Simulation summary

Within r2SCAN, L10 CoPt (space group P4/mmm) is found to have a net magnetization of 1.23 μB per atom. Measurements on it find a net moment of 1.2 μB/atom.